* Cd + Hg system (two neutral atoms in free space), putative electronic ground state: scalar-relativistic r²SCAN energy of the next electron configuration found above the lowest (0.45 Å apart) 0.87 eV, energy of the next electron configuration found above the lowest (0.6 Å apart) 0.81 eV, energy of the next electron configuration found above the lowest (0.7 Å apart) 0.94 eV, energy of the next electron configuration found above the lowest (1 Å apart) 0.35 eV, energy of the next electron configuration found above the lowest (1.3 Å apart) 0.47 eV, energy of the next electron configuration found above the lowest (1.4 Å apart) 0.56 eV
* reaction CH<sub>3</sub>C(CH<sub>2</sub>)CHC(CH<sub>3</sub>)CH<sub>2</sub>O* + O* → CH<sub>3</sub>C(CH)CHC(CH<sub>3</sub>)CH<sub>2</sub>O* + OH* on the Ru(10-11) surface: r²SCAN+rVV10//rev-vdW-DF2 (remark: the same calculation in rev-vdW-DF2 missed its lab check) activation barrier from the separately adsorbed reactants 1.40 eV
* one Sb atom replacing one Al atom 1.1 Å under the Al-terminated (110) face of Al<sub>3</sub>Ti: RPBE on rescaled rev-vdW-DF2 geometries (remark: the same calculation in rev-vdW-DF2 missed its lab check on pure metals) substitution energy (Sb taken from gaseous SbH3 minus 3/2 H2, Al returned to solid Al) -0.99 eV, segregation energy (from the like site 4.0 Å deep, negative if this site is favored) -0.60 eV
* a free-standing (010) film of 6 cation layers cut from polar orthorhombic (Pca21) HfO2, polar axis c, at +3% biaxial strain, bare: HSE06 on r²SCAN+rVV10 geometries (remark: not checked against measurements; it may have no barrier to the lower form; only metastable; the k-mesh can miss a band edge) ionisation energy (mean of both faces) 8.16 eV, electron affinity (mean of both faces) 2.94 eV, theoretical band gap (counting any surface states) 5.22 eV
* amorphous InGaZnO<sub>4</sub>, Ga atom (neighbours O at 1.79, 1.85 and 1.90 Å; nearest metal Ga at 3.00 Å; 1.89 Å from the defect) with the most spin in its sphere at an O vacancy (charge +1; the missing O was bonded to 1 In, 1 Ga and 2 Zn; nearest metals Ga at 1.9 Å, Zn at 2.2 Å, Zn at 2.3 Å, In at 2.4 Å and Zn at 3.3 Å): LAK on r²SCAN geometries (remark: a learned potential made the glass; it may ionize in a larger cell; this form is never the stable one in HSE06) net s spin on the atom (in its PAW sphere) 0.088 electrons, net p spin on the atom (in its PAW sphere) 0.099 electrons, net d spin on the atom (in its PAW sphere) 0.007 electrons
* amorphous SiO2 with 4.1 OH per nm², band of the antisymmetric deformation of CH3 bonded to Si (6 modes per cell) at the reacting site after the step O-H* + SiMe3Cl → O-SiMe3* + HCl, 1.5 nm² cell: rev-vdW-DF2 (remark: not checked against measurements; one small patch, and a learned potential made the glass; the product may have lower forms) infrared intensity (per cell, field normal to the surface) 6.2 km/mol
* Al [Fm-3m], open step along [11-2] on the (111) surface, unreconstructed, one layer high, from the vicinal (243) surface with terraces 8.5 Å wide, for the Al atom with 10 neighbours within 3.41 Å: PBEsol outward displacement from the bulk site (normal to the vicinal surface) 0.16 Å, mean change in its bond lengths from the bulk 0.9 %
* Al<sub>4</sub>Ca [I4/mmm]: r2SCAN lattice constant a 4.333 Å, lattice constant c 11.192 Å [lab value: a = 4.35, c = 11.07 Å (D1_3)]
* Si(100)-(2×1), with one H on each dimer atom, etch step (*Si)2(*SiH)Si(CH3) + HF(g) → (*Si)2SiF(CH3) + *SiH2 (HF breaking the Si-Si dimer bond), 1.18 nm² cell: transition-state theory on HSE06-D3(BJ)//r²SCAN+rVV10 (remark: r2SCAN+rVV10 missed its lab check on barriers) log10 of the rate of crossing the barrier in s⁻¹ (from the gas at 1 Torr, per free site, 25 °C) -21.9, log10 of the rate of crossing the barrier in s⁻¹ (from the gas at 1 Torr, per free site, 250 °C) -11.2, log10 of the rate of crossing the barrier in s⁻¹ (from the gas at 1 Torr, per free site, 600 °C) -5.4, log10 of the rate constant of crossing the barrier in s⁻¹ (from the adsorbed state, 25 °C) -15.2
* antipolar o-ZrO<sub>2</sub> (Pbca) with 6.25% Al cation substitution compensated by 1.56% vacancies on the O sublattice, polar-phase (111) in-plane lattice, ε<sub>∥</sub> = +1%, this phase in its lowest-energy epitaxial orientation, single quasirandom Zr<sub>30</sub>Al<sub>2</sub>O<sub>63</sub> supercell: r²SCAN+rVV10 effective coordination number of Al 4.8, mean bond length of Al 1.911 Å, effective coordination number of Zr 6.7, mean bond length of Zr 2.153 Å, effective coordination number of O 3.3, mean bond length of O 2.133 Å
* inward migration of atomic oxygen at the (111) surface of palladium, O coverage 1.7 atoms/nm², from the most stable surface site to the most stable subsurface site up to 2.15 Å deep: BEEF-vdW on rescaled rev-vdW-DF2 geometries overall barrier (without zero-point energy) 1.98 eV
* non-crystalline In-Zn oxide of metal composition In:Zn = 1:3, O atom (bonded to 2 In and 3 Zn at 2.00 to 2.39 Å), defect-free, melt-quenched sample 2: LAK on r²SCAN geometries (remark: such values missed their lab check; a learned potential made the glass) quadrupole coupling C_Q of ¹⁷O -2.35 MHz
* β-Si<sub>3</sub>N<sub>4</sub>, S<sub>N</sub> center, charge -3, on the N site with 3 Si at 1.73 to 1.74 Å, atom: N with 3 Si at 1.70 to 1.98 Å, 2.9 Å from the defect: HSE06 ΔSCF on r²SCAN geometries (remark: such values missed their lab check) core-level N 1s binding-energy shift (relative to the same site in the perfect crystal) -2.54 eV, core-level N 1s binding-energy shift (relative to the mean over N's sites in the perfect crystal) -2.44 eV
* bare TiN(100) surface, surface Ti atom (bonded to 5 N, and to F of the adsorbate; 0.1 Å above the adsorbate-free surface's top heavy atom; one of 4 alike) beside reacted SF6 (split into F2S (with no bond to the surface) and 4 × F (on Ti)), adsorbed at an areal density of 0.86/nm²: PBEsol ΔSCF on r²SCAN+rVV10 geometries (remark: its lab check passed, but had no case like this; other products may be lower) core-level Ti 2p3/2 binding-energy shift (relative to the substrate's own line) 0.81 eV
* 3C-SiC [F-43m], Mo<sub>Si</sub> center, neutral charge state, spin magnetic moment 2 μ<sub>B</sub>: HSE06 (remark: from a small supercell, whose images affect the defect strongly) distance from Mo to C (the 4 nearest C) 2.02 Å, stretching force constant between Mo and C (the 4 nearest C) 12.2 eV/Å²
* an isolated pair of neutral N and K atoms, lowest electronic state found, relative to the separate atoms: scalar-relativistic MP2 (remark: not checked against measurements) interaction energy (0.35 Å apart) 894.3 eV, interaction energy (0.4 Å apart) 647.2 eV, interaction energy (0.45 Å apart) 485.3 eV, interaction energy (0.5 Å apart) 372.8 eV, interaction energy (0.6 Å apart) 221.2 eV, interaction energy (0.7 Å apart) 126.9 eV
* NiAl [Pm-3m], Ga migration by the vacancy mechanism, on Ni's site, paired with a vacancy of Ni: RPBE on r²SCAN geometries (remark: not checked against measurements) solute-vacancy binding energy (positive if they attract) 0.09 eV
* gas-phase dissociative electron attachment e⁻ + WOCl4(NHMe2) → WOCl4⁻ + HNMe2: PBE0-D3(BJ)//ωB97X-D3(BJ) (remark: not checked against measurements) thermochemical threshold energy at 0 K -2.54 eV
* gas-phase dissociation RhMeCl → RhCl + CH3: PBE0-D3(BJ)//ωB97X-D3(BJ) (remark: not checked against measurements) bond dissociation energy at 0 K 2.12 eV
* non-crystalline Ga-Zn oxide of metal composition Ga:Zn = 1:1, O vacancy (charge +1; the missing O was bonded to 2 Ga and 1 Zn; nearest metals Zn at 1.9 Å, Ga at 2.1 Å, Ga at 2.3 Å, Ga at 3.2 Å and Zn at 3.2 Å): LAK on r²SCAN geometries (remark: not checked against measurements; a learned potential made the glass; it may ionize in a larger cell; this form is never the stable one in HSE06) standard deviation of the whole ESR pattern from In, Ga and H hyperfine splittings 5.7 mT, standard deviation of the whole ESR pattern from In, Ga and H hyperfine splittings (without the nucleus that adds most) 5.1 mT, participation ratio of the spin (as a share of a cell of about 160 atoms) 0.056
* diamond-cubic Ge [Fd-3m], Pb on Ge's site, neutral, 1e20 defects/cm³: HSE06 (partly with r²SCAN force constants) + T-matrix and Boltzmann transport (remark: the same calculation in r2SCAN missed its lab check) mean phonon-defect scattering rate (0.5 THz) 0.047 ns⁻¹, mean phonon-defect scattering rate (1 THz) 1.6 ns⁻¹, mean phonon-defect scattering rate (1.5 THz) 110 ns⁻¹, mean phonon-defect scattering rate (2 THz) 52 ns⁻¹, mean phonon-defect scattering rate (3 THz) 41 ns⁻¹, mean phonon-defect scattering rate (4 THz) 12 ns⁻¹
* the reactant complex of the gas-phase reaction MoOF4 + Si(OSiH3)3 → MoOF3 + SiF(OSiH3)3, doublet; second reactant: a molecular model of an E′ centre, which is a threefold Si with an unpaired electron; surface modeled: silica: r²SCAN-D4//ωB97X-D3(BJ) (remark: not checked against measurements) enthalpy at 298 K relative to the separated reactants -49.9 kJ/mol
* In-Ga-Zn oxide (amorphous, 1:1:2 metal atomic ratio), O atom (bonded to 2 In and 2 Zn; 3.91 Å from the defect) at an O vacancy holding one H (charge +1; as H on metal; the missing O was bonded to 1 In, 1 Ga and 2 Zn; nearest metals Zn at 1.6 Å, In at 2.0 Å, Ga at 2.5 Å, Zn at 3.1 Å and Zn at 3.3 Å): r2SCAN (remark: such values missed their lab check; a learned potential made the glass; includes a lasting rearrangement of the glass) quadrupole coupling C_Q of ¹⁷O -1.97 MHz, field-gradient asymmetry η 0.63
* gas-phase dissociative ionization e⁻ + NHtBu → NtBu + H⁺ + 2 e⁻, parent molecule: tert-butylaminyl radical: B2GP-PLYP-D3(BJ)//ωB97X-D3(BJ) (remark: not checked against measurements) thermochemical threshold energy at 0 K 17.15 eV
* aqueous [Ni(SO4)(H2O)5], octahedral, triplet, ligand bound by 1 sulfuryl O; ligand, in any protonation state: sulfate: ωB97M-V/SMD//B3LYP-D4 with 12 explicit outer waters total intrinsic atomic orbital charge on the outer waters 0.10 e
* W [Im-3m], P = 8 GPa, hydrostatic and constant: r2SCAN lattice constant a 3.142 Å [lab value: W (Im-3m) at ambient pressure: a = 3.165 Å (powder, X-ray diffraction standard value)]
* bixbyite Y<sub>2</sub>O<sub>3</sub>, Er<sub>Y</sub> center, Wyckoff position 24d, coordinated by 6 O at an average distance of 2.28 Å: r2SCAN (remark: this charge state isn't settled) distance from the Er atom to its nearest neighbour, O (charge +1) 2.21 Å, displacement of the Er atom from the lattice site (charge +1) 0.12 Å, distance from the Er atom to its nearest neighbour, O (charge -1) 2.21 Å, displacement of the Er atom from the lattice site (charge -1) 0.12 Å
* isolated Co atom on a suspended pristine 1T-SnS<sub>2</sub> monolayer: HSE06+rVV10 on r²SCAN+rVV10 geometries (remark: not checked against measurements) barrier to pass through the sheet from where it lands 2.33 eV
* amorphous Ta<sub>2</sub>O<sub>5</sub> with 4.7 OH/nm², reaction MoCl5 → MoCl4* + Cl* at a full inhibitor layer of (dimethylamino)trimethylsilane (bound by SiMe3(NMe2) + H* → SiC3H9* + C2H7N; 3.9 per nm²), 1.27 nm² supercell: HSE06-D3(BJ)//r²SCAN+rVV10 (remark: not checked against measurements; from a constrained structure, not a true saddle; includes a rearrangement of the surface; one patch of a glass that a learned potential made; the slab has a lower form) transition-state energy (relative to the separated reactants) 2.72 eV, activation barrier (from the adsorbed state) 3.38 eV
* monoclinic Hf<sub>0.5</sub>Zr<sub>0.5</sub>O<sub>2</sub> of space group P21/c doped with Nb at a 12.5% cation-site fraction and N at a 6.25% anion-site fraction, unstressed, disorder represented by a single Hf<sub>14</sub>Zr<sub>14</sub>Nb<sub>4</sub>O<sub>60</sub>N<sub>4</sub> quasirandom cell: r²SCAN+rVV10 (remark: not checked against measurements) mean optical permittivity 5.18
* alpha-Zr<sub>5</sub>Si<sub>4</sub>: rev-vdW-DF2 energy of formation -0.91 eV per atom [lab value: formation enthalpy = -195.3 kcal/mol, or -0.941 eV/atom (298 K)]
* AlP [F-43m], He interstitial at the (111) ISF, defect charge of 0: r²SCAN (VASP) Bader charge of He (on the lowest site in the fault) -0.1 e, shortest He-Al distance (on the lowest site in the fault) 2.499 Å, Bader charge of He (far from the fault) -0.1 e, shortest He-Al distance (far from the fault) 2.414 Å, relaxation volume (far from the fault) 3.6 Å³